hybrid DFT (HSE06) predicts that Zn2Ti3O8 [P4332] has a calculated smallest valence-to-conduction band separation at the same k-point of 4.49 eV, a ρ of 4.53 g/cm3 and an energy relative to competing phases of -13 meV/atom. As measured, it has a density of 4.52 g/cm³ (ordered spinel, X-ray density).
hybrid DFT (HSE06) gives Al1 Cu1 Se4 Si1 [I4̄] a calculated smallest valence-to-conduction band separation at the same k-point of 3.16 eV.
hybrid DFT (HSE06) gives Rb2 Te7 Tl12 [P3̄] a calculated smallest valence-to-conduction band separation at the same k-point of 1.29 eV, a calculated energy gap including spin-orbit interaction of 0.87 eV, a ρ of 7.21 g/cm3 and an energy relative to competing phases of 5 meV/atom.
hybrid DFT (HSE06) gives ordered Mg₀.₈Hg₀.₂S [R3m] a calculated smallest valence-to-conduction band separation at the same k-point of 2.32 eV.
hybrid DFT (HSE06) predicts that half-Heusler ScRhTe has a calculated smallest valence-to-conduction band separation at the same k-point of 0.99 eV and a calculated energy gap including spin-orbit interaction of 0.91 eV.
hybrid DFT (HSE06) predicts that As1 Ru1 Te1 [P2₁/c] has a calculated smallest valence-to-conduction band separation at the same k-point of 1.86 eV.
hybrid DFT (HSE06) gives O22 Si4 Sr4 Ti5 [C2/m] a calculated smallest valence-to-conduction band separation at the same k-point of 3.58 eV.
hybrid DFT (HSE06) gives layered hexagonal MgMoN₂ a calculated smallest valence-to-conduction band separation at the same k-point of 2.44 eV, a ρ of 6.48 g/cm3 and an energy relative to competing phases of -234 meV/atom.
hybrid DFT (HSE06) predicts that orthorhombic YF3 [Pnma] has a calculated smallest valence-to-conduction band separation at the same k-point of 10.06 eV, a calculated energy gap including spin-orbit interaction of 10.05 eV, a ρ of 4.90 g/cm3 and an energy relative to competing phases of -1020 meV/atom. Experiment gives YF3 (Pnma) a density of 5.069 g/cm³ (orthorhombic YF3 type, X-ray density, X-ray diffraction).
hybrid DFT (HSE06) gives Gd1 O4 Ta1 [P2/c] a calculated smallest valence-to-conduction band separation at the same k-point of 6.10 eV.
DFT (r2SCAN) gives Ga1 In1 O4 Zn1 [R3m] a calculated smallest valence-to-conduction band separation at the same k-point of 1.77 eV. As measured, Ga1 In1 O4 Zn1 (R-3m) has a band gap of 3.27 eV (powder, optical gap).
hybrid DFT (HSE06) gives chalcopyrite ZnSiAs₂ a calculated smallest valence-to-conduction band separation at the same k-point of 1.79 eV, a calculated energy gap including spin-orbit interaction of 1.72 eV, a ρ of 4.66 g/cm3 and an energy relative to competing phases of -92 meV/atom. When it is measured, the smallest direct gap is 2.12 eV (300 K, reflectance spectra), the band gap is 1.7 eV and the density is 4.7 g/cm³ (chalcopyrite).
r²SCANh gives Sr2AlNbO6 [Fm-3m] a calculated smallest valence-to-conduction band separation at the same k-point of 4.37 eV, a ρ of 5.54 g/cm3 and an energy relative to competing phases of -49 meV/atom.
r²SCANh gives Nb1 O4 Tl3 [Imm2] a calculated smallest valence-to-conduction band separation at the same k-point of 3.87 eV, a calculated energy gap including spin-orbit interaction of 3.30 eV, a ρ of 7.48 g/cm3 and an energy relative to competing phases of -18 meV/atom.
hybrid DFT (HSE06) gives Ge1 Hg1 Na2 O4 [I4̄] a calculated smallest valence-to-conduction band separation at the same k-point of 3.05 eV.
r²SCANh predicts that Ga1 O3 Rb3 [C2/m] has a calculated smallest valence-to-conduction band separation at the same k-point of 3.97 eV, a calculated energy gap including spin-orbit interaction of 3.97 eV, a ρ of 4.46 g/cm3 and an energy relative to competing phases of -29 meV/atom.
hybrid DFT (HSE06) gives Al1 Ho3 S6 [Cmc2₁] (remark: 4f levels left out) a calculated smallest valence-to-conduction band separation at the same k-point of 3.21 eV and a calculated energy gap including spin-orbit interaction of 3.16 eV.
hybrid DFT (HSE06) gives Ca6 O8 Pb1 [Fm3̄m] a calculated smallest valence-to-conduction band separation at the same k-point of 3.45 eV and a calculated energy gap including spin-orbit interaction of 3.36 eV.
hybrid DFT (HSE06) gives ordered Ga₀.₅Al₀.₅N [Pmc2₁] a calculated smallest valence-to-conduction band separation at the same k-point of 4.38 eV and a calculated energy gap including spin-orbit interaction of 4.37 eV.
hybrid DFT (HSE06) gives Cu1 Te3 Tl1 Zr1 [Cmcm] a calculated smallest valence-to-conduction band separation at the same k-point of 0.37 eV, a ρ of 7.13 g/cm3 and an energy relative to competing phases of -8 meV/atom.
hybrid DFT (HSE06) gives ordered ZnSe₀.₂S₀.₈ [I4̄] a calculated smallest valence-to-conduction band separation at the same k-point of 3.06 eV, a ρ of 4.31 g/cm3 and an energy relative to competing phases of 5 meV/atom.
hybrid DFT (HSE06) predicts that Cs1 La1 Te3 Zn1 [Cmcm] has a calculated smallest valence-to-conduction band separation at the same k-point of 2.32 eV, a calculated energy gap including spin-orbit interaction of 2.07 eV, a ρ of 4.97 g/cm3 and an energy relative to competing phases of -5 meV/atom. In the lab, Cs1 La1 Te3 Zn1 (Cmcm) shows a band gap of 2.12 eV (orthorhombic, approximate) and a density of 5.248 g/cm³ (orthorhombic, 153 K, calculated from X-ray cell).
hybrid DFT (HSE06) predicts that Ge1 O8 Ti3 [C222] has a calculated smallest valence-to-conduction band separation at the same k-point of 3.97 eV and a calculated energy gap including spin-orbit interaction of 3.96 eV.
hybrid DFT (HSE06) gives Te1 V1 [P4/nmm] a calculated smallest valence-to-conduction band separation at the same k-point of 0.74 eV.